Computed values

According to MACE-MPA-0+D3(BJ) (machine-learned potential), the (10-10) surface plane of wurtzite zinc telluride (space group P63mc) (t_film = 7.4 Å) has a surface energy γ of 0.37 J m-2. Experiment gives ZnTe (F-43m) a surface energy of 0.56 J/m² ((110) face, fracture energy, fracture experiments).

At the HSE06@PBE level, a 2D sheet of SSe3W2 (space group C2/m) (2-layer slab) shows a computed lowest direct bandgap of 1.845 eV.

At the PBEsol level, a (001) film of PbSe (about 9 Å thick) shows an ionisation energy of 4.45 eV.

According to PBE, the (001) surface of AgFeAs (space group P4/nmm) (12.2 Å film) (remark: doubtful) has a computed energy band gap of 0.00 eV.

According to HSE06@PBE, the (010) surface of AlGa3N4 (space group Cm) (6.4 Å film) has an ionisation energy of 6.76 eV.

At the optB86b-vdW level, a sheet of TaSn2S3Se3 (space group Cm) (2 layers) shows a D(E) averaged from about 0.2 eV below to about 0.2 eV above E_F of 0.213 states/eV per atom.

According to PBEsol, Br5ClCs2Te (space group I4mm) has a mean electronic dielectric constant ε_∞ of 4.070 and a static refractive index n(0) averaged over directions of 2.017.

According to PBE, SnO2 (stannic oxide) (space group P6222) has a cell volume per atom of 23.3 Å³ per atom. Experimentally, SnO2 (P42/mnm) has a volume of 11.92 Å³/atom (diffraction).

At the WC level, the (11-20) surface plane of ClLiNY (space group R3m) (t_film = 7.0 Å) (remark: doubtful: it includes the strain energy of another functional's geometry) shows a surface energy γ of 1.08 J m-2.

According to r2SCAN, the Bi(Si) defect (site 1 of 2) in alpha-silicon nitride (1 in every 12 substituted) has a net magnetic moment of the simulation cell (spin only) of 1 Bohr magnetons and a highest spin magnetic moment among all atomic sites of 0.253 Bohr magnetons.

According to rSCAN, Al2AsP (space group P-4m2) has a computed maximum bandgap in the neighbourhood of the Fermi energy of 1.566 eV and a computed electronic gap between occupied and empty levels of 1.566 eV.

According to MACE-MPA-0 (machine-learned potential), AlO6Sc3 (space group R3) has a cell volume per atom of 11.1 Å³ per atom.

According to RPBE, the (10-10) surface of Zr3CN2 (space group P-3m1) (5.6 Å film) has a D(E) averaged from about 0.2 eV below to about 0.2 eV above E_F of 0.511 states/eV per atom.

According to PBE, the P(S) defect in TlBiS2 (thallium bismuth sulfide) (space group R-3m) (12.5% P doping, +1.5% biaxial strain in the (0001) plane) has a cell parameter a of 4.219 Å, a lattice parameter c of 21.53 Å, a mean dopant–neighbour distance over the 6 closest atoms of 3.007 Å and a per-atom volume change ΔV/V_0 of -2.143 %.

At the AM05 level, NbSi6V2 (space group C222) (remark: doubtful: it includes the strain energy of another functional's geometry) shows an E_form of -0.64 eV/atom.

At the PBEsol level, AgAl (space group R-3m) shows a D(E) averaged from about 0.2 eV below to about 0.2 eV above E_F of 0.345 states/eV per atom.